{"compound": "AgGaSeTe", "space_group": "Cm", "system": "-2.4% uniaxial strain along [001]", "method": "PBEsol", "average volume per atom [A^3/atom]": 21.9}
{"compound": "Sn2SeTe", "system": "2D sheet, biaxial strain ε∥ = +3%", "method": "HSE06@PBE", "electron affinity (EA) [eV]": 3.47}
{"compound": "Ta2Si3Ge", "space_group": "Amm2, #38", "method": "PBEsol", "average volume per atom [A^3/atom]": 14.8}
{"compound": "AlBAs2", "space_group": "Cmm2", "method": "r2SCAN+rVV10", "electronic DOS in a window of about ±0.2 eV centered on the Fermi energy [states/eV per atom]": 0.059}
{"compound": "GaAlN2", "space_group": "R-3m, #166", "system": "same cell size and shape as ScAlN2", "method": "PBEsol", "softest optical mode frequency at q = 0 (negative if unstable) [cm-1]": 104.2}
{"compound": "germanium monosulfide", "system": "2D sheet, biaxial strain ε∥ = +1.5%", "method": "MACE-MPA-0 (machine-learned potential)", "softest optical mode frequency at q = 0 (negative if unstable) [cm-1]": 81.58}
{"compound": "Sc5RuN6", "space_group": "P-3m1, #164", "method": "PET-OMat-S (machine-learned potential)", "enthalpy of formation [eV atom⁻¹]": -1.57}
{"compound": "CaFe2PbO6", "space_group": "P4/mmm, #123", "method": "PET-OMat-S (machine-learned potential)", "C44 [GPa]": 81.00, "Poisson's ratio (Voigt–Reuss–Hill average)": 0.259, "longitudinal acoustic velocity (polycrystalline average) [km/s]": 6.018, "polycrystalline transverse sound velocity [km/s]": 3.434, "Debye temperature derived from elastic moduli [K]": 500.6}
{"compound": "Pt6GaPb", "space_group": "P4/mmm, #123", "system": "+1.5% biaxial strain in (100), no Poisson relaxation", "method": "r²SCAN", "average nearest-neighbour interatomic distance [angstrom]": 2.774, "shortest Pb–neighbor distance in the first coordination shell [angstrom]": 2.855, "longest Pb bond length in the first coordination shell [angstrom]": 2.981}
{"compound": "PdCo2Ni", "space_group": "P21/m, #11", "system": "biaxial ε∥ = -1%, (100) plane", "method": "PBEsol", "average volume per atom [A^3/atom]": 11.4}
{"compound": "Mg2STe", "space_group": "P3m1", "system": "-2% biaxial strain in the (11-20) plane", "method": "PBEsol", "strain energy [meV atom⁻¹]": 4.146, "average in-plane stress (σxx + σyy)/2 (tensile > 0) [GPa]": -1.089}
{"compound": "2H-tungsten disulfide", "method": "r2SCAN+rVV10", "directional harmonic mean hole mass ⟨1/mh*⟩⁻¹ [m_0]": 0.654, "measured": "WS2 (single-layer 2H, P63/mmc): hole mass 0.45 m_e (monolayer, doped, 85 K, ARPES)"}
{"compound": "Cu5FBr4", "space_group": "I4/mmm", "system": "at 3 GPa", "method": "PBEsol", "average volume per atom [A^3/atom]": 17.2}
{"compound": "PbHgSe2", "space_group": "P3m1, #156", "method": "PET-OMat-S+D3(BJ) (machine-learned potential)", "softest optical mode frequency at q = 0 (negative if unstable) [cm-1]": 13.90}
{"compound": "TaZrC2", "space_group": "P4/mmm, #123", "system": "same cell size and shape as TaNbC2", "method": "PBE", "average nearest-neighbour interatomic distance [angstrom]": 2.237, "⟨dNN⟩ (Zr site, 6-fold coordination) [angstrom]": 2.239}
{"compound": "Mn2SeTe", "space_group": "P-6m2, #187", "system": "+1% biaxial strain in (11-20), no Poisson relaxation", "method": "LDA", "calculated band-gap energy [eV]": 0.00, "measured": "Mn2SeTe (alloy, P63mc): band gap 2.7 eV (film, UV-visible optical transmission)"}